First-principles data

| Crystal | Symmetry | Case | Functional | Remark | Result | experimental value |
|---|---|---|---|---|---|---|
| monoclinic Ag7ZrF15 | Cm | - | DD-r2SCANH with spin-orbit coupling | - | computed band gap Eg 1.3 eV | - |
| perovskite-type YRh3B | - | - | r²SCAN | - | E_f -0.8 eV/atom | - |
| CsLuBr3 | P63/mmc | - | r²SCAN | - | E_f -1.9 eV/atom | - |
| PbSiAs2 | I-42d | - | r²SCAN | - | E_f 0.0 eV/atom | - |
| Mn2O(SO4) | I41/amd | - | a study of an altermagnet's splitting in HSE06 (with r2SCAN+U's k-mesh correction) | from a coarse k-mesh | mean altermagnetic spin-splitting energy calculated with the HSE06 hybrid functional 0.062 eV | - |
| monoclinic BiBO3 | P2_1 | - | r2SCAN+rVV10 | - | atomic volume 13 Å³ per atom | BiBO3 (P21/c): volume 13.07 Å³/atom (diffraction) |
| trigonal Rb2GeF6 | - | - | r²SCAN | - | atomic volume 16 Å³ per atom | volume 15.61 Å³/atom (diffraction) |
| monoclinic Ba2GeAs2 | P2_1/c | - | r2SCAN+rVV10 | - | shear elastic modulus 24 GPa; Young's modulus 61 GPa | - |
| cubic TiRuRhGe | F-43m | - | r²SCAN | - | crystal density 9.58 g/cm³; formation energy with respect to competing phases 107 meV per atom; crystal binding energy relative to isolated atoms 5.75 eV/atom; electronic density of states at the Fermi level N(EF) 0.55 per eV per atom | - |
| orthorhombic CsMgFeSe3 | Cmcm | - | r2SCAN+rVV10 | - | largest atom-resolved magnetic moment 3.51 μ_B; μ0M 0.00 T; lowest energy among non-FM spin configurations, referenced to FM -219.5 meV per magnetic atom | - |
| Mn12Zn3InC4 | Im-3m | - | PBE | - | largest atom-resolved magnetic moment 2.05 μ_B; μ0M 1.35 T; magnitude of the spin polarisation P at the Fermi energy 70 %; lowest energy among non-FM spin configurations, referenced to FM 15 meV per magnetic atom | - |
| orthorhombic CuSi2N3 | Cmc2_1 | - | HSE06 | - | atomic volume 10 Å³ per atom | - |
| HfIrGe | F-43m | - | PBE | - | magnetic moment per atom 0.0 μB per atom | - |
| Si2CNCl | Pca21 | - | a learned potential, which relaxed it where DFT didn't | - | MLIP equilibrium volume V0 14.16 Å³ per atom; E_form (relaxed and evaluated with an ML potential) -0.896 eV/atom; ΔE_hull from MLFF-only structural relaxation 66 meV per atom | - |
| triclinic MoO(P2O7) | P1 | - | r2SCANh | - | magnetic moment per atom 0.0 μB per atom | - |
| SrMnO2 | P21/c | - | r2SCAN+U | - | largest atom-resolved magnetic moment 3.87 μ_B; μ0M 0.00 T; lowest energy among non-FM spin configurations, referenced to FM -145 meV per magnetic atom | - |
| orthorhombic KCuBF6 | Ama2 | - | the learned potential PET-MAD, at its own relaxed structure and not DFT's | - | equilibrium volume predicted by a machine-learned interatomic potential 16.34 Å³ per atom; E_f (MLIP energies, MLIP-relaxed geometries) -2.656 eV/atom; machine-learned force field energy above the hull of competing phases at MLFF-optimised geometries 92 meV per atom | - |
| orthorhombic Mn3FeSiAs | Pmm2 | - | r²SCAN | - | largest atom-resolved magnetic moment 3.69 μ_B; μ0M 0.73 T; magnitude of the spin polarisation P at the Fermi energy 28 %; lowest energy among non-FM spin configurations, referenced to FM -45 meV per magnetic atom | - |
| tetragonal Rb2CdCl4 | I4/mmm | - | DD-r2SCANH with spin-orbit coupling | - | difference between the lowest direct and fundamental band gaps (E_dir − Eg) in DD-r2SCANH 0.48 eV | - |
| cubic Y4C3 | I-43d | - | diffusion Monte Carlo on cohesion (with LDA's fixed nodes, against r2SCAN+rVV10) | - | ΔE_coh (DMC − DFT) -0.04 eV/atom | - |
| trigonal In2TiBr6 | P-3 | - | r2SCAN+rVV10 | - | atomic volume 30 Å³ per atom | - |
| Li3TaO4 | Pmn21 | - | PBE | - | magnetic moment per atom 0.0 μB per atom | - |
| K4Cu3O6 | C2/m | - | r²SCAN | - | atomic volume 17 Å³ per atom | - |
| tetragonal Cs3Fe4(PO4)4 | P-4 | - | r²SCAN | the magnetic order is undecided | magnetic moment per atom 0.6 μB per atom | - |
| tetragonal CsOH·2H2O | P4mm | - | r2SCAN+rVV10 | - | crystal density 3.18 g/cm³; formation energy with respect to competing phases 5 meV per atom; crystal binding energy relative to isolated atoms 3.59 eV/atom | - |
| SiAs2 | P-42m | - | r2SCAN+rVV10 | - | crystal density 4.53 g/cm³; crystal binding energy relative to isolated atoms 3.62 eV/atom; electronic density of states at the Fermi level N(EF) 0.264 per eV per atom | SiAs2 (Pbam): density 4.3 g/cm³ |
| hexagonal YTiB4 | P6/mmm | compare: mixture | RPBE | - | GGA-RPBE energy gap 0.00 eV | - |
| cubic Co2BS4 | Fd-3m | - | PBE | - | crystal density 4.53 g/cm³; formation energy with respect to competing phases 173 meV per atom; crystal binding energy relative to isolated atoms 4.35 eV/atom; electronic density of states at the Fermi level N(EF) 0.44 per eV per atom | - |
| monoclinic NaRuO2 | C2/m | - | r2SCAN+rVV10 | - | largest atom-resolved magnetic moment 0.65 μ_B; μ0M 0.27 T; magnitude of the spin polarisation P at the Fermi energy 100 % | - |
| hexagonal LiTh2Co3 | P6_3/mmc | no spin | r²SCAN | - | atomic volume 16 Å³ per atom | - |
| monoclinic Ba2Cu4Zr3S10 | C2/m | - | r2SCAN+rVV10 | - | atomic volume 22 Å³ per atom | - |
| orthorhombic FeTlAs | Pmm2 | - | r2SCAN+rVV10 | - | atomic volume 21 Å³ per atom | - |